DFT results

According to LDA, TiO2 (space group Pnma) has a lattice constant a of 5.859 Å, a lattice constant b of 3.680 Å, a lattice constant c of 8.974 Å, a density of 2.742 g/cm³, a mean distance to the nearest neighbour of 1.810 Å and a shortest distance between two atoms of 1.758 Å. Measurements on TiO2 (tetragonal) find a density of 4.26 g/cm³ (colourless tetragonal form).
According to GGA-PBEsol, Ga_Si (site 1 of 2) in Mn3Fe3Si2 (space group P-6m2) (doped with 16.7% gallium) has a lattice constant a of 4.986 Å, a lattice constant c of 4.048 Å, a mean distance from the doped site to its 12 nearest neighbours of 2.518 Å and a change in volume per atom of 1.395 %.
At the GGA-PBE level, SnSiO4 (space group I4_1md) shows a lattice constant a of 6.464 Å, a lattice constant c of 5.944 Å, a density of 5.636 g/cm³, a mean distance to the nearest neighbour of 1.823 Å and a mean distance from Si to its 6 nearest neighbours of 1.860 Å.
At the GGA-PBEsol level, Zn_Ag (site 2 of 2) in K2Ag2SiGeO6 (space group C2) (on 1 of 6 sublattice sites) shows a lattice constant a of 6.033 Å, a lattice constant b of 10.92 Å, a lattice constant c of 5.306 Å, a mean distance from the doped site to its 2 nearest neighbours of 1.860 Å and a change in volume per atom of -0.854 %.
At the GGA-PBEsol level, SiGe (space group R3m) shows a lattice constant a of 3.931 Å and a lattice constant c of 38.48 Å.
At the GGA-PBE level, HfNiSi (space group I-4m2) (-0.75% biaxial strain in the (001) plane, indexed on the ordered cell) shows a lattice constant a of 4.059 Å and a lattice constant c of 5.852 Å.
According to PBE+D3(BJ), HfSeTe (space group P3m1) has a lattice constant a of 3.792 Å, a lattice constant c of 6.362 Å, a density of 8.070 g/cm³, a mean distance to the nearest neighbour of 2.735 Å and a mean spacing of the layers of 6.362 Å.
At the r²SCAN level, MgZnO2 (space group Cm) shows a lattice constant a of 5.633 Å, a lattice constant b of 9.757 Å and a lattice constant c of 5.161 Å.
According to GGA-PBE, TiRuO4 (space group Cmmm) has a lattice constant a of 6.549 Å, a lattice constant b of 6.664 Å, a lattice constant c of 2.971 Å, a density of 5.454 g/cm³, a mean distance to the nearest neighbour of 1.973 Å and a shortest distance between two atoms of 1.956 Å.
According to PBE+D3(BJ), Zr2Sn2SSe7 (space group Cm) has a lattice constant a of 11.92 Å, a lattice constant b of 7.516 Å, a lattice constant c of 8.779 Å, a density of 5.597 g/cm³, a mean distance to the nearest neighbour of 2.653 Å and a β of the conventional cell of 130.7 °.
According to GGA-PBE, Al_Ge in Ge3Sn3N8 (space group P-6) (on 1 of 6 sublattice sites) has a lattice constant a of 8.564 Å, a lattice constant c of 3.280 Å, a mean distance from the doped site to its 4 nearest neighbours of 1.892 Å and a change in volume per atom of 0.719 %.
At the GGA-PBEsol level, GeSi8C3 (space group P3m1) shows a lattice constant a of 3.392 Å and a lattice constant c of 17.82 Å.
According to GGA-PBEsol, PrCuAl3 (space group I4mm) has a lattice constant a of 4.205 Å, a lattice constant c of 10.48 Å, a density of 5.114 g/cm³, a mean distance to the nearest neighbour of 2.534 Å and a shortest distance between two atoms of 2.350 Å.
At the GGA-PBEsol level, C_Si (site 2 of 2) in R8 silicon (12.5% C doping, -1% biaxial strain in the (0001) plane) shows a lattice constant a of 9.275 Å, a lattice constant c of 4.936 Å, a mean distance from the doped site to its 4 nearest neighbours of 1.960 Å and a change in volume per atom of -12.51 %.
At the GGA-PBEsol level, CrB-type niobium monoboride shows a lattice constant a of 3.277 Å, a lattice constant b of 8.692 Å and a lattice constant c of 3.152 Å. In the lab, NbB (Cmcm) shows a = 3.298, b = 8.724, c = 3.166 Å (diffraction, on the paper's own axes).
At the PBE+D3(BJ) level, Cl_S (site 3 of 4) in HfZrTi2S8 (space group P2/m) (doped with 6.25% chlorine) shows a lattice constant a of 6.033 Å, a lattice constant b of 3.483 Å, a lattice constant c of 11.34 Å, a mean distance from the doped site to its 3 nearest neighbours of 2.613 Å and a change in volume per atom of -0.215 %.
According to GGA-PBEsol, Sn_Ti in Ti2ZrN3 (space group I4/mmm) (on 1 of 10 sublattice sites) has a lattice constant a of 3.105 Å, a lattice constant c of 13.10 Å, a mean distance from the doped site to its 6 nearest neighbours of 2.206 Å and a change in volume per atom of 2.276 %.
At the GGA-PBEsol level, Ta substituting for W (site 1 of 3) in W3MoO12 (space group P4) (1 in 6) shows a lattice constant a of 5.343 Å, a lattice constant c of 7.878 Å, a mean distance from the doped site to its 5 nearest neighbours of 1.935 Å and a change in volume per atom of 4.354 %.
According to GGA-PBEsol, Hg4SeTe3 (space group Fmm2) has a lattice constant a of 9.096 Å, a lattice constant b of 9.098 Å, a lattice constant c of 12.82 Å, a density of 7.917 g/cm³, a mean distance to the nearest neighbour of 2.733 Å and a mean distance from Se to its 4 nearest neighbours of 2.685 Å.
At the r²SCAN level, Sn_In in ScInAl2N4 (space group I-4) (on 1 of 4 sublattice sites) shows a lattice constant a of 4.707 Å, a lattice constant c of 9.103 Å, a mean distance from the doped site to its 4 nearest neighbours of 2.179 Å and a change in volume per atom of 0.742 %.
According to GGA-PBE, Nb_Hf (site 2 of 2) in Hf3ZrC4 (space group R-3m) (on 1 of 12 sublattice sites) has a lattice constant a of 3.288 Å, a lattice constant c of 32.23 Å, a mean distance from the doped site to its 6 nearest neighbours of 2.287 Å and a change in volume per atom of -0.768 %.
According to GGA-PBEsol, β-Sn3N4 (space group P63/m) has a lattice constant a of 8.832 Å, a lattice constant c of 3.435 Å, a density of 5.899 g/cm³, a mean distance to the nearest neighbour of 2.030 Å and a shortest distance between two atoms of 2.025 Å. Experimentally, Sn3N4 (γ, spinel, Fd-3m) has a density of 7.42 g/cm³.
According to GGA-PBEsol, Hf2ZrTi4N7 (space group I4mm) has a lattice constant a of 3.088 Å and a lattice constant c of 30.48 Å.
According to PBE+D3(BJ), Cd_Bi in BiSbSe3 (space group R3m) (25% Cd doping, -0.5% biaxial strain in the (0001) plane) has a lattice constant a of 4.065 Å, a lattice constant c of 27.90 Å, a mean distance from the doped site to its 6 nearest neighbours of 2.874 Å and a change in volume per atom of -1.716 %.
At the GGA-PBE level, TiNb2MoN4 (space group P-6m2) shows a lattice constant a of 2.903 Å and a lattice constant c of 11.43 Å.
At the GGA-PBE level, Cu_Li in LiAg (space group R-3m) (on 1 of 16 sublattice sites) shows a lattice constant a of 2.918 Å, a lattice constant c of 13.44 Å, a mean distance from the doped site to its 12 nearest neighbours of 2.801 Å and a change in volume per atom of -0.866 %.
At the GGA-PBE level, Ba4In2S5Te2 (space group P4/mbm) shows a lattice constant a of 8.488 Å and a lattice constant c of 11.16 Å. As measured, Ba4In2S5Te2 (P4/mbm) has a = 8.367, c = 11.04 Å (X-ray diffraction at room temperature).
According to GGA-PBEsol, zinc-blende mercury selenide has a lattice constant a of 6.147 Å, a density of 7.996 g/cm³, a mean distance to the nearest neighbour of 2.662 Å and a mean distance from Se to its 4 nearest neighbours of 2.662 Å. Measurements on it find a = 6.08 Å and a density of 8.27 g/cm³ (zincblende).
According to GGA-PBEsol, MnZn (space group Pm-3m) has a lattice constant a of 2.939 Å, a density of 7.868 g/cm³, a mean distance to the nearest neighbour of 2.545 Å and a shortest distance between two atoms of 2.545 Å. In experiments on it, a = 3.07 Å (diffraction).
According to GGA-PBE, Si_As (site 1 of 2) in titanium arsenide (space group P6_3/mmc) (on 1 of 16 sublattice sites) has a lattice constant a of 3.645 Å, a lattice constant c of 12.11 Å, a mean distance from the doped site to its 6 nearest neighbours of 2.504 Å and a change in volume per atom of -0.326 %.
At the GGA-PBEsol level, ZrWAl6 (space group C2/m) (biaxially strained by +1% in the (001) plane (tetragonal {101})) shows a lattice constant a of 9.490 Å, a lattice constant b of 3.883 Å and a lattice constant c of 7.666 Å.
According to GGA-PBEsol, Sb_Ge in rutile germanium dioxide (space group P4_2/mnm) (on 1 of 8 sublattice sites) has a lattice constant a of 4.503 Å, a lattice constant c of 2.954 Å and a change in volume per atom of 5.900 %.